r2SCAN run on IrO2 (P4_2/mnm) finished: unit-cell parameter a = 4.487 Å, cell parameter along the c axis = 3.162 Å [expt.: a = 4.49, c = 3.14 Å (rutile)]
OFR2 run on pyrite-type RhSe2 finished: unit-cell parameter a = 6.010 Å [expt.: a = 6.002 Å (pyrite, 66.7 at.% Se, X-ray powder diffraction)]
rev-vdW-DF2 run on Heusler Ru2HfSn (Fm-3m) finished: unit-cell parameter a = 6.407 Å
BEEF-vdW run on Heusler Ni2NbSn finished: unit-cell parameter a = 6.224 Å [expt.: a = 6.16 Å (experimental value quoted from Boff 1996)]
rVV10 run on TmAu3 (Pmmn) finished: unit-cell parameter a = 5.053 Å, cell parameter along the b axis = 6.188 Å, cell parameter along the c axis = 5.175 Å [expt.: a = 5.068, b = 6.03, c = 4.93 Å (diffraction, on the paper's own axes)]
MS2 run on RhAs3 (Im-3) finished: unit-cell parameter a = 8.437 Å [expt.: a = 8.443 Å (skutterudite, 298 K)]
LAK run on α-AlH3 finished: unit-cell parameter a = 4.537 Å, cell parameter along the c axis = 11.768 Å [expt.: a = 4.449, c = 11.804 Å (α)]
PBE run on Cs3Bi2I6Cl3 (P-3m1) finished: unit-cell parameter a = 8.429 Å, cell parameter along the c axis = 10.329 Å [expt.: a = 8.244, c = 10.034 Å (trigonal layered <111> halide perovskite, 300 K, synchrotron powder XRD refinement)]
vdW-DF2 run on LuNi (Pnma) finished: unit-cell parameter a = 7.016 Å, cell parameter along the b axis = 4.198 Å, cell parameter along the c axis = 5.427 Å
PBE run on AgNbO3 (Pbcm) finished: unit-cell parameter a = 5.645 Å, cell parameter along the b axis = 5.714 Å, cell parameter along the c axis = 15.657 Å [expt.: a = 5.546, b = 5.603, c = 15.636 Å (292 K, diffraction, on the paper's own axes)]
B3LYP run on α-quartz GeO2 (P3_121) finished: unit-cell parameter a = 5.129 Å, cell parameter along the c axis = 5.748 Å [expt.: a = 4.987, c = 5.652 Å (alpha-quartz type, 300 K, diffraction)]
r2SCAN run on rock-salt SrO (Fm-3m) finished: unit-cell parameter a = 5.157 Å [expt.: a = 5.15 Å (rock salt)]